DFT results

γ-InSe; HSE06@PBE; calculated direct band gap 0.857 eV; vs lab value: smallest direct gap = 1.35 eV (rhombohedral)
rutile HfO$_{2}$ [P4$_{2}$/mnm]; DFT-HSE06; calculated direct band gap 5.580 eV; vs lab value: HfO2 (phase not stated): smallest direct gap = 5.9 eV
rock-salt PbSe [Fm-3m], (001) surface, 15.3 Å film; SCAN; calculated direct band gap 0.863 eV; vs lab value: bulk PbSe (rocksalt, Fm-3m): smallest direct gap = 0.29 eV (300 K, direct)
PbSnS2 [R-3m]; DFT-HSE06; calculated direct band gap 0.376 eV
W$_{2}$Se$_{3}$Te [P2$_{1}$/m], ultrathin sheet, 1 layer thick; PBE+D3(BJ); calculated direct band gap 1.480 eV
GeSiN2O [P21], (100) surface, 9.6 Å film; WC; calculated direct band gap 3.105 eV
BiSbI$_{6}$ [P312]; PBE0@PBE; calculated direct band gap 3.055 eV
ZnSiN$_{2}$ (11$\bar{2}$0) [P3m1], 6.2 Å thick layer; DFT-PBE; calculated direct band gap 1.262 eV
Hf3S5Se [R3], sheet, 3 layers; DFT (LDA); calculated direct band gap 1.417 eV; vs lab value: bulk Hf3S5Se (alloy, P-3m1): band gap = 1.73 eV (300 K, optical absorption edge)
GeC [R$\bar{3}$m]; PBE0; calculated direct band gap 3.175 eV
B2NP [R3m], (11-20) surface, 8.7 Å film; HSE06@PBE; calculated direct band gap 1.869 eV
ZnMgAsCl [P3m1], ultrathin sheet, 1 layer thick; DFT-HSE06; calculated direct band gap 0.546 eV
Hg$_{2}$MgS$_{2}$Se (11$\bar{2}$0) [P3m1], 4.3 Å thick layer; HSE06@PBE; calculated direct band gap 3.114 eV
rock-salt CsF (110) [Fm$\bar{3}$m], 4.3 Å thick layer; DFT-PBEsol; calculated direct band gap 4.513 eV
BiSbTe3 [C2/m], sheet, 1 layer; HSE06@PBE; calculated direct band gap 1.354 eV
W3MoS7Te [Cm]; PBE+D3(BJ); calculated direct band gap 1.459 eV